Computed values

PBEsol gives monoclinic TaTi₂HfO₈ [#6] a volume of 11.3 Å³ per atom. PBEsol gives Li2InPb [Fm-3m] a volume of 20.1 Å³ per atom. PBE predicts that orthorhombic Al₂GaInP₃As [#25] has a volume of 22.8 Å³ per atom. MACE-MPA-0 (machine-learned potential) gives rhombohedral TiV₂HfSi₄ [#160] a volume of 15.1 Å³ per atom. PET-OMat-S (machine-learned potential) predicts that hexagonal Bi₂In₃K₃ [#187] has a volume of 39.5 Å³ per atom. PBE predicts that monoclinic AlGaO₃ [#8] ((010)-plane biaxial strain: -1%) has a volume of 10.2 Å³ per atom. PET-MAD-S 1.6 (machine-learned potential) gives B2 CdAu [#221] a volume of 18.8 Å³ per atom. As measured, it has a volume of 18.30 Å³/atom (diffraction). PET-MAD-S 1.6 (machine-learned potential) gives TiTaAl6 [Cmmm] (+3% biaxial strain in the (001) plane) a volume of 16.4 Å³ per atom. BLYP predicts that orthorhombic VNbO₄ [#65] has a volume of 11.5 Å³ per atom. LDA gives MgW2 [Fd-3m] a volume of 17.3 Å³ per atom. SevenNet-0+D3(BJ) (machine-learned potential) predicts that trigonal Ga₂Tl₂Se₃Te [#156] has a volume of 29.0 Å³ per atom. PBEsol predicts that LiCuIn2Te4 [I-4] (+2% biaxial strain in the (001) plane) has a volume of 31.3 Å³ per atom. MACE-MPA-0 (machine-learned potential) predicts that tetragonal Pb₂NaRbCl₆ [#123] has a volume of 36.8 Å³ per atom. MACE-MPA-0 (machine-learned potential) predicts that Sc2Ag5Al [R-3m] (-2% uniaxial strain along [11-20]) has a volume of 18.5 Å³ per atom. rigid-ion Morse (force field) gives Ba2SrTi3O9 [Amm2] (-1.6% biaxial strain in the (001) plane) (remark: doubtful) a volume of 12.3 Å³ per atom. CHGNet 0.3.0 (machine-learned potential) gives CsCl-type caesium iodide [#221] a volume of 51.1 Å³ per atom. Measurements on it find a volume of 47.62 Å³/atom (diffraction).